Calculated properties

Task: estimate the PBEsol result for S substituting for C (site 1 of 2) in W2C (P-31m) (1 in 9).
Answer: electronic density of states near the Fermi level (within about 0.4 eV) 0.527 states/eV per atom

When ZnO (P63mc) is measured, the ionisation energy is 7.7 eV (hole-blocking layer, quoted as HOMO level).
Task: estimate the PBEsol+D3(BJ) result for the (110) facet of rock-salt ZnO (Fm-3m) (15.1 Å film).
Answer: ionisation energy 4.94 eV

Q: What does SevenNet-0 (machine-learned potential) give for V_Mg⁰ (site 1 of 3) in Mg2GeO4 (Imma) (28-atom cell, from the pure elements)?
A: The E_f is 8.50 eV.

Task: estimate the PBEsol result for sodium lead rhenium oxide (NaPb2ReO6) (Fm-3m).
Answer: computed band-gap energy 1.36 eV

Task: estimate the PET-OMat-S+D3(BJ) (machine-learned potential) result for Ga2In4P3As3 (Cm).
Answer: arithmetic mean of the Voigt and Reuss shear moduli 30.86 GPa, polycrystalline Young's modulus (Hill) 79.35 GPa, polycrystalline Poisson's ratio ν (Hill average) 0.285, empirically predicted hardness HV 4.661 GPa, isotropic aggregate VP 4.516 km/s and transverse acoustic velocity vT in polycrystalline form 2.475 km/s

As measured, Cu (fcc, Fm-3m) has a vacancy formation energy of 1.31 eV (positron annihilation).
Q: What does PET-OMat-S (machine-learned potential) give for a neutral Cu vacancy in Cu (Fm-3m) (27-atom cell, from the pure elements)?
A: The E_f is 1.09 eV.

Q: What does PW91 give for the (010) surface of TiWAl6 (C2/m) (9.5 Å film)?
A: The vacuum work function is 4.08 eV.

Q: What does r²SCAN give for the (11-20) facet of Pb2SeTe (R-3m) (6.8 Å film) (remark: doubtful: it includes the strain energy of another functional's geometry)?
A: The surface energy σ is 0.54 J/m^2.

Experiment gives InSb (F-43m) a formation enthalpy of -30.5 kJ/mol.
Q: What does PBEsol give for indium antimonide (InSb)?
A: The E_form is -0.08 eV per atom.

Task: estimate the SevenNet-l3i5+D3(BJ) (machine-learned potential) result for GaAl3In2Y2O12 (R3).
Answer: K0 176 GPa

Task: estimate the r²SCAN result for the (11-20) facet of SrRbCO3F (P-6m2) (10.5 Å film).
Answer: avg. NN distance rNN 1.844 angstrom, slab thickness between the outermost nuclei 9.998 angstrom and shortest interatomic distance 1.263 angstrom

Q: What does LDA give for the (100) surface of Ge5Si (Imm2) (4.0 Å film, hydrogen-capped)?
A: The surface energy referenced to the bulk and molecular H2 is 0.121 J/m^2.

Q: What does HSE06@PBE give for a 2D slab of ZrHfSSe3 (Pm) (1 layer)?
A: The conduction band minimum below the vacuum level is 4.73 eV.

Task: estimate the r²SCAN+D3(BJ) result for the (110) surface of tetragonal SrC2 (I4/mmm) (5.8 Å film).
Answer: conduction band minimum below the vacuum level 2.50 eV

Task: estimate the revPBE result for the (11-20) facet of ZnHgSeTe (R3m) (6.5 Å film) (remark: doubtful: it includes the strain energy of another functional's geometry).
Answer: surface energy σ 0.16 J/m^2

Q: What does r²SCAN+rVV10 give for the (111) surface of Rb2SbCl6 (Fm-3m) (5.8 Å film)?
A: The vacuum work function is 5.21 eV.

Task: estimate the r²SCAN+D3(BJ) result for V_Al⁰ in gallium aluminum oxide (GaAlO3) (R32) (40-atom cell).
Answer: net spin magnetic moment per cell 3 μB and largest single-site spin moment (m_max) 0.530 μB

Q: What does PBEsol+D3(BJ) give for the (110) surface of MgCdSe2 (Pmn21) (7.6 Å film)?
A: The ionisation energy is 5.53 eV.

Q: What does HSE06@PBE give for LuOBiS2 (P4/nmm)?
A: The computed smallest direct gap is 1.131 eV.

Q: What does MEAM (force field) give for intermetallic MnFe2Co2Ni7 (P2/m)?
A: The transverse acoustic velocity vT in polycrystalline form is 3.135 km/s and the Debye characteristic temperature from elastic data is 465.6 K.

Task: estimate the PBEsol result for Pt_i⁰ in Tl2Pt10AsP (Pmmm) (28-atom cell).
Answer: maximum change in position of a host atom 0.322 angstrom

Q: What does PBE+D3(BJ) give for a neutral S vacancy in PtS2 (P-3m1) (27-atom cell, S-rich)?
A: The E_f is 2.23 eV.

Task: estimate the PBEsol result for α-Ca.
Answer: electronic density of states near the Fermi level (within about 0.4 eV) 1.168 states/eV per atom, Drude ħω_p (rms average over x, y and z) 4.099 eV and direction-averaged ρλ 11.90 10⁻¹⁶ Ω m²

As measured, undoped MgTiO3 (geikielite, R-3) has a band gap of 3.7 eV.
Task: estimate the PBEsol result for V_O⁰ (4-fold site) in magnesium titanium oxide (MgTiO3) (C2/m) (30-atom cell).
Answer: computed maximum gap around the Fermi energy 2.469 eV and computed ε(lowest unoccupied) − ε(highest occupied) 0.522 eV

Task: estimate the HSE06@PBE result for the (001) surface of Na3HF2 (C2/m) (12.7 Å film).
Answer: ionisation energy 5.47 eV

Q: What does PBE+D3(BJ) give for P4SeS5 (Cm)?
A: The E_form is -0.12 eV per atom.

Q: What does HSE06 give for the (001) facet of AlPO4 (P21) (4.5 Å film)?
A: The computed smallest direct gap is 7.401 eV.

Q: What does SevenNet-0 (machine-learned potential) give for V_Ti⁰ (site 2 of 3) in TiSiO4 (P2) (36-atom cell, from the pure elements)?
A: The E_f is 14.55 eV.

Task: estimate the PBE result for a (110) film of FeRh (about 8 Å thick, with Ti for the outermost Fe).
Answer: vacuum work function 4.45 eV

Q: What does PBE give for the (110) facet of B2 AuY (Pm-3m) (10.2 Å film)?
A: The avg. NN distance rNN is 2.999 angstrom, the slab thickness between the outermost nuclei is 7.675 angstrom and the shortest interatomic distance is 2.975 angstrom.

Task: estimate the PBE+D3 result for the (11-20) facet of Ga5P2As2Sb (R3m) (4.1 Å film).
Answer: conduction band minimum below the vacuum level 3.78 eV

Task: estimate the PBE result for the (11-20) facet of hexagonal WN (P-6m2) (5.7 Å film) (remark: doubtful: it includes the strain energy of another functional's geometry).
Answer: surface energy σ 1.64 J/m^2